Computed values

Experiment gives C18H15NO2 (P21) a volume of 9.53 Å³/atom (193 K, diffraction). rVV10 gives C18H15NO2 (P21, #4) (remark: doubtful: the cell isn't fully relaxed) a volume of 9.2 Å³ per atom. SG4 predicts that BaAg2Pd intermetallic (Cmcm, #63) ((100) plane strained biaxially by +0.8%) has a volume of 24.1 Å³ per atom.